Computed values

LiFeS2O8 (C2/m) (-1.5% biaxial strain in the (100) plane) was studied in PBE+U, where its net spin moment equals 0.42 Bohr magnetons per atom.
Within DFT-PBE, CoNiCu$_{2}$ (P3m1, no. 156) ((0001) biaxial strain, ε = -2%) is found to have a strain along the (0001) plane normal of 1.274 %.
ordered HgS$_{0.25}$Se$_{0.25}$Te$_{0.5}$ (R3m, no. 160) was studied in MACE-MPA-0 (machine-learned potential) (remark: without LO-TO splitting), where its highest Γ-point phonon frequency equals 218 cm-1.
L12-ordered CoNi$_{3}$ was studied in MS2, where its near-Fermi-level density of states (DOS, window half-width ≈ 0.2 eV) equals 0.580 states/eV per atom, its mean Fermi speed equals 4.276 10⁵ m/s, its near-E$_{F}$ spin polarization equals -50.83 % and its largest atomic spin magnetic moment equals 1.795 μ_B. In the lab, CoNi3 (alloy, Fm-3m) shows an ordered moment of 1.9 μB (for Co, neutron diffuse scattering).
Within optB88-vdW, K (Im-3m) is found to have a mean atomic volume of 72.3 Å³ per atom. In the lab, it shows a volume of 71.77 Å³/atom (66 K, diffraction).
Within DFT-PBEsol, PdNi$_{3}$ (Cmmm, no. 65) is found to have a net spin moment of 0.61 Bohr magnetons per atom. In the lab, Ni0.75Pd0.25 (alloy, Fm-3m) shows a saturation moment per atom of 0.59 μB.
Within MS2, CuPt-ordered InAlP2 (R3m) is found to have a ΔE relative to the P3m1 ordered structure (17% unlike pairs) of -3.937 meV per atom.
Within DFT-r2SCAN, Ba$_{2}$Mn$_{3}$Pd$_{7}$O$_{14}$ (C2/m, no. 12) is found to have a largest atomic spin magnetic moment of 4.380 μ_B.